Calculated properties

rVV10 predicts that CSe2 in P42/mnm, #136 (+1.5% shear strain between [110] and [001]) (remark: doubtful) has a directionally averaged hole effective mass (harmonic mean) of 0.951 m_e. DFT (LDA) gives TaWCo9Cu in R3m, #160 a net spin moment of 0.7 Bohr magnetons per atom. PET-OMat-S (machine-learned potential) gives NiCd6 in R-3m, #166 a C11 of 81.87 GPa, a C12 of 60.95 GPa, a C13 of 39.78 GPa, a C33 of 73.38 GPa and a C44 of -1.34 GPa. r2SCAN+D3(BJ) gives β-O in R-3m, #166 (at 0.5 GPa) (remark: doubtful: the pseudopotential, basis or grid may have caused an error) a V/N of 16 A^3/atom. RPA@r2SCAN predicts that B4P2AsSb in P3m1, #156 has a ΔEf of -0.1 eV atom⁻¹. DFT-PBEsol predicts that TiNbGaC in P-6m2, #187 has a C33 of 287.5 GPa, a C44 of 131.6 GPa, a VRH Poisson's ratio of 0.232, a polycrystalline longitudinal sound velocity of 6.959 km/s, an aggregate shear-wave velocity VS of 4.112 km/s and an elastic Debye temperature θD of 567.2 K. DFT-PBEsol predicts that Ti3Cu7 in C2/m, #12 has a ΔEf of 0.0 eV atom⁻¹. rev-vdW-DF2 predicts that SbSeBr in P63mc, #186 has a Hill-averaged shear modulus GH of 13.46 GPa, an aggregate Young's modulus Y (VRH) of 34.13 GPa, a C11 of 56.02 GPa, a C12 of 21.90 GPa and a C13 of 12.68 GPa. DFT-PBEsol predicts that Ge4SeTe3 in Pm, #6 has a ΔEf of -0.1 eV atom⁻¹. SevenNet-0 (machine-learned potential) predicts that ZnGa5 in Cmmm, #65 (remark: doubtful: it relaxed to a cell whose proportions differ from the given one's by over 8%) has a ΔEf of 0.0 eV atom⁻¹. DFT-HSE06 predicts that Al7PAs2Sb4 in R3m, #160 has an a-axis lattice constant of 4.191 angstrom, a c-axis lattice parameter of 72.07 angstrom, a density ρ of 3.894 g/cm^3, a nearest-neighbor distance averaged over all atoms of 2.522 angstrom, a minimum first-shell distance around Al of 2.373 angstrom and a largest Al–ligand distance in the first coordination shell of 2.664 angstrom. DFT-PBEsol predicts that Ti2Pt6B in Fm-3m, #225 has a ΔEf of -0.6 eV atom⁻¹. DFT-HSE06 predicts that BaRh2Sn in R-3m, #166 has a ΔEf of -0.6 eV atom⁻¹. DFT-PBEsol predicts that CrAs2 in Pnn2 (at 5 GPa) has a largest on-site spin moment of 1.939 μB. rev-vdW-DF2 predicts that Cr2S3Se in P3m1 (+0.5% biaxial strain in the (0001) plane) has a V/N of 17 A^3/atom. PET-OMat-S (machine-learned potential) gives LuMn2Ge2 in I4/mmm, #139 a ΔEf of -0.5 eV atom⁻¹. SevenNet-l3i5 (machine-learned potential) gives Hf2ZrNbO8 in C2/m, #12 a ΔEf of -3.2 eV atom⁻¹. DFT-r2SCAN predicts that Tl4MnSnF12 in R-3m, #166 (+1% biaxial strain in the (0001) plane, other dimensions held) has a calculated band gap of 2.9 eV. LAK gives AgCuCoSn in Pmmm, #47 an average DOS within approximately ±0.2 eV of the Fermi level of 0.701 states/eV per atom and an average electron speed at the Fermi level of 3.443 10⁵ m/s. r2SCAN-L predicts that cubic Mn3Ga in Fm-3m, #225 (+2% biaxial strain in the (111) plane) has a net spin moment of 0.0 Bohr magnetons per atom. Measurements on Mn3Ga (cubic D0_3, Fm-3m) find a saturation moment per atom of 0.133 μB (film, 300 K, on V-buffered MgO, possible atomic disorder). MS0 predicts that CoCuO4 in I41md, #109 (at 8 GPa) (remark: doubtful: the run may have ended in a false, metastable or unconverged electronic or spin state) has a largest on-site spin moment of 0.660 μB. evGW@r2SCAN predicts that Sb2SSe2 in R3m, #160 has a calculated band gap of 0.7 eV. Measurements on Sb2SSe2 (alloy, Pnma) find a band gap of 1.25 eV (nanostructure, optical absorption). DFT-PBEsol predicts that YIr2P2 in P4/nmm, #129 has a V/N of 16 A^3/atom. DFT-PBEsol predicts that Ca2Cd3Cu2 in C2/m, #12 has a V/N of 21 A^3/atom. DFT-r2SCAN predicts that Cs2ZnSi in Cmcm, #63 (-3% biaxial strain in the (001) plane) (remark: doubtful) has a CBM effective mass of 0.59 m_e. HSE03+SOC predicts that C4H5N3Se in P-1, #2 has a calculated band gap of 4.3 eV. DFT (LDA) gives Si2H2Cl4 in P21/c, #14 a calculated band gap of 4.0 eV. DFT-HSE06 predicts that HgMg7S6Se2 in P3m1, #156 has a V/N of 24 A^3/atom. PET-OMat-S (machine-learned potential) gives Li2MgZnN2 in R3m, #160 a min. optical phonon freq. at Γ (imag. as negative) of 193.2 cm⁻¹. HSE06+D3 gives CO2 in Pa-3 (at 0.5 GPa) (remark: doubtful) a directionally averaged hole effective mass (harmonic mean) of 4.630 m_e. r2SCAN+rVV10 predicts that MnRh5Cu2 in I4/mmm (+1.6% biaxial strain in the (100) plane) has a net spin moment of 0.3 Bohr magnetons per atom. PET-OMat-S (machine-learned potential) gives Ag2CdSnSe4 in Ama2, #40 an incompressibility of 40 GPa.